Calculated properties

With HSE06 hybrid DFT, we obtain for Ni2 Si2 Ta1 (I4/mmm) (remark: without LO-TO splitting) a highest zone-center phonon frequency of 564 cm-1.
With DFT (PBEsol), we obtain for Al4 In1 N5 (I-4) (remark: doubtful) a hole mass (harmonic mean over directions) of 0.607 m_e.
With CAM-B3LYP, we obtain for MgAg2ZrSe4 (I-42m) a calculated band gap of 5.15 eV.
Calculations on Co4 Ni1 Ta1 (F-43m) with EAM (force field) yield a volume of 12.2 Å³/atom.
Calculations on ZrSe<sub>3</sub> (zirconium triselenide) (P2<sub>1</sub>/m) with r2SCAN+D3(BJ) yield a volume of 24.0 Å³/atom. In experiments on it, the volume is 23.74 Å³/atom (diffraction).
Calculations on rock-salt calcium telluride (Fm-3m) with DFT (PBEsol) yield a lattice constant a of 6.292 Å, a density of 4.471 g/cm³, a mean distance to the nearest neighbour of 3.146 Å and a mean distance from Ca to its 6 nearest neighbours of 3.146 Å. Experimentally, it has a = 6.34 Å (rock-salt, 298 K) and a density of 4.33 g/cm³ (B1).
With DFT (PBEsol), we obtain for C4 Nb1 Si1 Ti2 (P3m1) a density of states within about 0.2 eV of the Fermi level of 0.452 states/eV per atom, a shear modulus (Hill average) of 64.89 GPa, a Young's modulus (Hill average) of 174.3 GPa, an elastic constant C11 of 292.3 GPa, an elastic constant C12 of 133.0 GPa and an elastic constant C13 of 126.3 GPa.
With DFT (PBEsol), we obtain for Cu1 Sn2 (Fm-3m) a phonon-limited resistivity at 300 K of 7.0 μΩ cm.
With HSE06 hybrid DFT, we obtain for Al1 Ga3 N4 (R3m) a calculated band gap of 3.44 eV. Measurements on Al1 Ga3 N4 (alloy, P63mc) find a band gap of 3.95 eV (film, 106 nm, 300 K, spectroscopic ellipsometry).
With DFT (PBEsol), we obtain for AuGa (P21/m) (on the lattice of AuSn) a density of states within about 0.2 eV of the Fermi level of 0.344 states/eV per atom, a mean Fermi velocity of 9.433 10⁵ m/s, a Drude plasma energy (mean over directions) of 7.061 eV and a resistivity times mean free path, ρλ (mean over directions) of 11.15 10⁻¹⁶ Ω m².
Calculations on Au1 Pt1 W1 (P4/nmm) with vdW-DF3-opt1 yield a formation energy of -0.13 eV/atom.
With SOGGA, we obtain for RaPbSe2 (R-3m) (remark: without LO-TO splitting) a highest zone-center phonon frequency of 139 cm-1.
Calculations on Hg4 O2 S1 Te1 (Cm) with DFT-LDA (remark: doubtful: it includes the strain energy of another functional's geometry) yield a formation energy of -0.26 eV/atom.
With DFT (PBEsol), we obtain for Ga1 In1 Ti4 (C2/m) a bulk modulus of 121 GPa.
With DSH, we obtain for Li2 S3 Si1 (Cmc2<sub>1</sub>) (at 6 GPa) a calculated band gap of 5.01 eV.
With HSE12s+SOC, we obtain for La2 Ru4 Si3 Zn1 (P-4m2) a calculated band gap of 0.00 eV.
With r2SCAN+rVV10, we obtain for S1 Se1 Tl4 (C2/m) a bulk modulus of 22 GPa.
Calculations on Pt1 S3 Te1 V1 (P3m1) with rVV10 yield an elastic constant C13 of 19.28 GPa, an elastic constant C33 of 40.52 GPa, an elastic constant C44 of 10.41 GPa, a largest spin moment on one atom of 1.177 μB and a Poisson's ratio (Hill average) of 0.301.
Calculations on CaMg2H6 (P4/mmm) (+2.4% biaxial strain in the (110) plane) with r2SCAN meta-GGA (remark: without LO-TO splitting) yield a highest zone-center phonon frequency of 1642 cm-1.
Calculations on Hf2 N4 V1 Zr1 (P-6m2) with DFT (PBEsol) yield a phonon-limited resistivity at 300 K of 64.7 μΩ cm.
Calculations on Cu<sub>3</sub>PSe<sub>4</sub> (copper selenophosphate) (P-43m) with DFT-LDA yield a density of states within about 0.2 eV of the Fermi level of 0.372 states/eV per atom.
With DFT-LDA, we obtain for Sc2SbSe (R-3m) a formation energy of -1.42 eV/atom.
With HSE06 hybrid DFT, we obtain for Mg5 Se2 Te4 Zn1 (P3m1) a mean electron effective mass of 0.18 m_e.
With r2SCAN meta-GGA, we obtain for cristobalite-type AlPO4 (I-4) an energy relative to the Cmcm structure of -52.33 meV/atom.